rhombohedral InGa₄P₂As₃ (R3m) | GGA-PBE | lattice constant a 4.056 Å | lattice parameter c 49.87 Å
Ga5PAs4 (R3m), Zn substituting for Ga (site 3 of 5), 1 in 15 | GGA-PBE | lattice constant a 4.019 Å | lattice parameter c 49.40 Å | ⟨dNN⟩ (dopant site, 4-fold coordination) 2.436 Å | volume change per atom -0.291 %
orthorhombic HfSn₂SiO₈ (Cmm2), Al dopant on a Sn site (site 1 of 2), 1 in 8 | GGA-PBEsol | lattice constant a 6.522 Å | b-axis length 6.547 Å | lattice parameter c 6.133 Å | ⟨dNN⟩ (dopant site, 6-fold coordination) 1.972 Å | volume change per atom -1.490 %
rhombohedral Ge₃Si₅ (R3m) | GGA-PBEsol | lattice constant a 3.908 Å | lattice parameter c 76.58 Å
Ta3Mo3N4 (P4mm) | GGA-PBEsol | lattice constant a 3.021 Å | lattice parameter c 12.51 Å | ρ 12.90 g/cm3 | mean nearest-neighbour distance 2.157 Å | minimum distance between any two atoms 2.113 Å
rhombohedral Mg₆CdO₇ (R3̄m), Cl dopant on an O site (site 1 of 4), 4.76% Cl | r²SCAN | lattice constant a 3.061 Å | lattice parameter c 53.48 Å | ⟨dNN⟩ (dopant site, 6-fold coordination) 2.389 Å | volume change per atom 5.143 %
trigonal Ge₂SbAsTe₅ (P3m1), I dopant on a Te site (next to 3 Ge and 3 Sb), 5% I | rev-vdW-DF2 | lattice constant a 4.241 Å | lattice parameter c 16.76 Å | ⟨dNN⟩ (dopant site, 6-fold coordination) 3.209 Å | volume change per atom 0.511 %
rhombohedral LiAg (R3̄m) | GGA-PBE | lattice constant a 4.492 Å | lattice parameter c 5.500 Å | ρ 5.950 g/cm3 | mean nearest-neighbour distance 2.750 Å | avg. distance from Li to its 8 NNs 2.751 Å; vs observed: LiAg (CsCl type, Pm-3m): density 5.99 g/cm³
trigonal GaAlN₂ (P3m1), In dopant on an Al site (site 2 of 2), 1 in 8 | GGA-PBEsol | lattice constant a 3.172 Å | lattice parameter c 10.28 Å | ⟨dNN⟩ (dopant site, 4-fold coordination) 2.095 Å | volume change per atom 2.590 %
GeSc2Te4 (I-4m2) | GGA-PBEsol | lattice constant a 5.826 Å | lattice parameter c 11.52 Å | ρ 5.714 g/cm3 | mean nearest-neighbour distance 2.881 Å | minimum distance between any two atoms 2.849 Å
rhombohedral CdHgSTe (R3m), Se dopant on a Te site, 1 in 7 | GGA-PBEsol | lattice constant a 4.345 Å | lattice parameter c 21.36 Å | ⟨dNN⟩ (dopant site, 4-fold coordination) 2.633 Å | volume change per atom -1.410 %
cubic Sn₄As₃P (Pm3̄m), S dopant on a P site, 1 in 4 | GGA-PBE | lattice constant a 5.768 Å | ⟨dNN⟩ (dopant site, 6-fold coordination) 2.954 Å | volume change per atom 0.563 %
trigonal In₅GaN₆ (P3m1) | GGA-PBEsol | lattice constant a 3.479 Å | lattice parameter c 16.96 Å
alpha-argentic fluoride | PBE+D3(BJ) | lattice constant a 5.247 Å | b-axis length 5.666 Å | lattice parameter c 5.777 Å | ρ 5.642 g/cm3 | mean nearest-neighbour distance 2.107 Å | mean layer spacing 2.889 Å; vs observed: a = 5.568, b = 5.831, c = 5.101 Å (orthorhombic Pbca, single crystal, single-crystal X-ray diffraction, on the paper's own axes), density 5.942 g/cm³ (orthorhombic)
trigonal SnGeSi (P3m1), As dopant on a Ge site (site 4 of 4), 8.33% As | GGA-PBEsol | lattice constant a 4.152 Å | lattice parameter c 20.50 Å | ⟨dNN⟩ (dopant site, 4-fold coordination) 2.527 Å | volume change per atom 0.247 %
Mg2CdZn2O5 (Cm) | r²SCAN | lattice constant a 10.92 Å | b-axis length 3.288 Å | lattice parameter c 8.108 Å